monoclinic CuHS (space group No. 4) / r2SCAN+D4 / minimum energy spacing between the highest and second-highest valence bands near the band edge: 0.73 eV / effective hole mass mh* along the direction of smallest mass: 0.70 m_e / highest hole effective mass in any crystal direction: 4.36 m_e / splitting between the top two valence bands at the VBM: 0.76 eV / average in-plane electron effective mass: 0.42 m_e
orthorhombic KSbP2S6 (space group No. 19) / r2SCAN, of the electrons alone, at long wavelengths / birefringence magnitude: 0.320 / optical refractive index: 2.394
tetragonal Ni2KTe2 (space group No. 139) / r2SCAN+rVV10 / calculated band gap: 0.00 eV
BiHg3S4Cl (space group P63mc) / r²SCAN / volume: 26.0 Å³ per atom
NaAg2Sn (space group Fm-3m) / r²SCAN / volume: 20.0 Å³ per atom
orthorhombic TaAlPt2O8 (space group No. 71) / a learned potential, Reuss's bound at 300 K, on a structure that the potential relaxed and DFT didn't / Reuss-averaged bulk modulus BR at 300 K (ML potential): 250.9 GPa
orthorhombic RuSc3C4 (space group No. 71), element: Ru / a learned potential, harmonic, on a structure that the potential relaxed and DFT didn't / frequency of the softest zone-centre optic mode with a machine-learning interatomic potential (negative when imaginary): 201 cm-1 / MLIP highest zone-center phonon frequency without the non-analytical correction: 1113 cm-1 / phonon ω_min over cell-doubling q (ML potential, < 0 if imaginary): 18 cm-1 / most negative phonon frequency (MLIP, 0 if no imaginary modes): 0 cm-1 / upper limit of the phonon spectrum predicted by an ML potential: 1113 cm-1 / MLIP-predicted mean phonon wavenumber: 418 cm-1
Se2Cl2 (space group Pcca) / r2SCAN+D4 / volume: 29.1 Å³ per atom; vs observed: Se2Cl2 (P21/c): volume = 29.72 Å³/atom (diffraction)
orthorhombic Nb2KS4 (space group No. 25) / r²SCAN (remark: the magnetic order is undecided) / magnetic moment: 0.01 Bohr magnetons per atom
tetragonal Au3Rb7O2 (space group No. 139) / r2SCAN+rVV10 / volumetric mass density: 4.95 g/cm3 / cohesive energy: 2.57 eV per atom
trigonal CaSrN (space group No. 164) / r²SCAN / magnetic moment: 0.00 Bohr magnetons per atom
CaPd2Ge2 (space group I4/mmm) / r2SCAN, from the optical spectrum / conduction-electron plasma energy: 5.48 eV
orthorhombic Cu2SrSi2P2 (space group No. 71) / r²SCAN / ω_max(Γ) without LO-TO splitting: 478 cm-1 / lowest optical phonon frequency: 46 cm-1 / vibrational frequency of strontium moving in phase with its own copies: 92 cm-1
monoclinic VYSr2O6 (space group No. 14) / HSE / calculated Eg^dir: 3.09 eV
hexagonal Ga4CdLi (space group No. 187) / r²SCAN / volumetric mass density: 5.93 g/cm3 / energy above the convex hull of competing phases: 75 meV per atom / cohesive energy: 2.43 eV per atom / DOS at EF: 0.25 per eV per atom
hexagonal Ir3SrB2 (space group No. 191) / r²SCAN / magnetic moment: 0.00 Bohr magnetons per atom
1T-NbTe2 (space group P-3m1) / r²SCAN / volume: 28.6 Å³ per atom; vs observed: NbTe2 (C2/m): volume = 26.20 Å³/atom (diffraction)
monoclinic AsOBr (space group No. 14) / HSE / calculated Eg^dir: 2.88 eV
Tl3SbS3 (space group R3m) / r²SCAN / highest hole effective mass in any crystal direction: 0.98 m_e / splitting between the top two valence bands at the VBM: 0.37 eV / closest approach in energy of the next band to the lowest conduction band in the vicinity of the CBM: 1.33 eV / minimum energy spacing between the highest and second-highest valence bands near the band edge: 0.10 eV; vs observed: hole mass = 0.196 m_e (light holes, 10 K, from exciton line shapes in wavelength-modulated reflection)
Li2Au3Sn (space group P-3m1) / r²SCAN / r2SCAN resistivity of a square wire of width 8 nm at 300 K: 28.6 uOhm cm
rhombohedral ZrScB2C (space group No. 160) / GGA-PBEsol / line resistivity at 8 nm linewidth and 300 K (square cross-section): 29.7 uOhm cm / electron–phonon resistivity ρe-ph at 300 K times mass density: 77.4 μΩ cm g/cm³
orthorhombic PtMgBa (space group No. 62), wavelength: 633, thickness: 10 / r2SCAN, from the optical spectrum / conduction-electron plasma energy: 3.24 eV
monoclinic TlVO5Te (space group No. 9) / r²SCAN / volumetric mass density: 5.74 g/cm3 / energy above the convex hull of competing phases: 40 meV per atom / cohesive energy: 4.59 eV per atom; vs observed: TlVO5Te (Pna21): density = 6.103 g/cm³ (single crystal, calculated from X-ray cell, X-ray diffraction)
tetragonal SnCdBaAs (space group No. 129), wavelength: 1550, thickness: 10 / r²SCAN / color coordinate b*: -7 / C*: 8 / integrated solar absorptance A_sol of an optically flat surface: 55 % / luminous transmittance in daylight (10 nm film): 50 % / hyperbolic bandwidth: 0.99 eV / polarization-dependent reflectance difference (1550 nm): 48 points